Calculated properties

Task: estimate the HSE06 with 5% exact exchange result for hexagonal nickel sulphide (share: 5).
Answer: HSE06 band gap with 5% exact exchange 0.05 eV
Experiment gives NiS (P63/mmc) a band gap of 0.15 eV (hexagonal NiAs-type, low-temperature phase, single crystal, optical reflectivity).